{"compound": "N5 Nb2 Ti3", "space_group": "I4/mmm", "method": "MACE-MPA-0 (machine-learned potential)", "B_0 [GPa]": 274}
{"compound": "sphalerite (zinc sulphide)", "lab value": "bulk modulus 77.1 GPa (sphalerite, 298 K, adiabatic)", "method": "LDA", "B_0 [GPa]": 87}
{"compound": "Zr2Ta3NbN6", "space_group": "P-6m2", "method": "SevenNet-l3i5 (machine-learned potential)", "B_0 [GPa]": 292}
{"compound": "wurtzite indium(III) nitride", "space_group": "P63mc", "lab value": "bulk modulus 125.5 GPa (powder, x-ray diffraction in a diamond-anvil cell)", "method": "LDA", "B_0 [GPa]": 146}
{"compound": "LiAlSe2", "space_group": "R3m", "method": "PBE+D3(BJ)", "B_0 [GPa]": 40}
{"compound": "Br4 Li1 Na3", "space_group": "P-43m", "method": "PW91", "B_0 [GPa]": 15}
{"compound": "Sb1 Se1 Th1", "space_group": "P4/nmm", "system": "on the lattice of ThSbTe", "method": "r2SCAN", "B_0 [GPa]": 48}
{"compound": "rock-salt tin(II) sulfide", "lab value": "SnS (Pnma): bulk modulus 36.6 GPa (synchrotron powder XRD under pressure)", "method": "MACE-MPA-0 (machine-learned potential)", "B_0 [GPa]": 58}
{"compound": "Cd1 Mg4 S3 Se2", "space_group": "R3m", "method": "PBEsol", "B_0 [GPa]": 54}
{"compound": "Bi3 La4 Sb1", "space_group": "Pm-3m", "method": "PBE", "B_0 [GPa]": 46}
{"compound": "Si1 Sn7", "space_group": "P-43m", "method": "PBEsol", "B_0 [GPa]": 45}
{"compound": "La1 O6 Sc1 Y2", "space_group": "R3", "method": "SevenNet-0+D3(BJ) (machine-learned potential)", "B_0 [GPa]": 139}
{"compound": "Mn2GaAlPb2", "space_group": "P4mm", "method": "MACE-MPA-0 (machine-learned potential)", "B_0 [GPa]": 36}
{"compound": "Se3 Te1 Zn4", "space_group": "R3m", "method": "Stillinger-Weber (force field)", "B_0 [GPa]": 76}
{"compound": "Lu1 Ni1 P1", "space_group": "F-43m", "method": "r2SCAN", "B_0 [GPa]": 128}
{"compound": "Ba2TaSnO6", "space_group": "P4/mmm", "method": "SevenNet-l3i5 (machine-learned potential)", "B_0 [GPa]": 111}